Formula; Symmetry; Case; Method; Remark; Volume [Å³ per atom]; experiment
MgIr2Sn2; P-3m1; +0.75% biaxial strain in the (11-20) plane; PBEsol; -; 19; -
HfTaPt10; C2/m; -1% biaxial strain in the (001) plane; PBEsol; -; 15; -
V2Mn; I4/mmm; -0.5% biaxial strain in the (110) plane; MS-B86bl; -; 12; -
LaAgPdIn; R3m; -; r²SCAN; -; 24; -
strontium tin oxide; Imma; -; LC-ωPBE; -; 13; SrSnO3 (Pnma): volume = 13.13 Å³/atom (diffraction)
GaAl3P3Sb; Cm; at 1 GPa; GFN1-xTB (tight binding); -; 22; -
AgAl7; P2/m; -; MACE-MPA-0 (machine-learned potential); -; 17; -
W2C; R-3m; -; LDA; -; 12; -
PtCu3; C2/m; -; r²SCAN; -; 13; -
Co3NiMn4; Im-3m; -; PET-OMat-S (machine-learned potential); -; 12; -
Ta4Ti3; P6/mmm; -; r2SCAN+rVV10; -; 18; -
Re9CN2; P-62m; -; PBEsol; -; 12; -
Ba2Cd2Cu4ZnHg; C222; -; r²SCAN; -; 22; -
calcium disulphide; Immm; -; SevenNet-l3i5 (machine-learned potential); -; 23; -
MgTi3C; Pm-3m; -; LDA; -; 15; -
RhSn2; Fm-3m; +2% biaxial strain in the (001) plane; HSE06; -; 21; unstrained RhSn2 (I4/mcm): volume = 19.25 Å³/atom (diffraction)
Ba3OS2; P-3m1; +0.8% uniaxial strain along [1-100]; LAK; -; 30; -
Ti3Cu; Fm-3m; -; HSE06; doubtful: the cells may be in different spin or electronic states, so their differences needn't come from the stated change; 16; Ti3Cu (P4/mmm): volume = 15.53 Å³/atom (diffraction)
titanium(II) selenide; P63/mmc; +1% uniaxial strain along [0001]; PBEsol; -; 17; unstrained TiSe (P63/mmc): volume = 17.06 Å³/atom (diffraction)
InGa2AlAs4; Amm2; -3% uniaxial strain along [100]; LDA; -; 23; -
Zr3Zn2In; P4/mmm; -; r2SCAN+D3(BJ); -; 19; -
FeGa2Te4; P-42m; -; LDA; not the ground state; 29; -
Zr4ZnGa; I422; -; OFR2; -; 20; -
TiZr4; I4/m; -; PET-OMat-S (machine-learned potential); -; 22; -
Y3Pt2Zn; P4/mmm; -; MACE-MPA-0 (machine-learned potential); -; 22; -
LiAlSi; F-43m; -; PBEsol; -; 17; volume = 17.38 Å³/atom (diffraction)
Ge2SSeTe2; Imm2; -; LDA; -; 23; -
BaCdIn3; I-4m2; -2% uniaxial strain along [100]; HISS; -; 29; -
Cs2YbCl4; I4/mmm; -; PBEsol; -; 34; -
Ba4CaS5; R-3m; -; HSE06; -; 31; -
KZrAsO5; C2/c; -; r2SCAN0+SOC; -; 14; -
VPSe; Immm; -; PBEsol; -; 15; -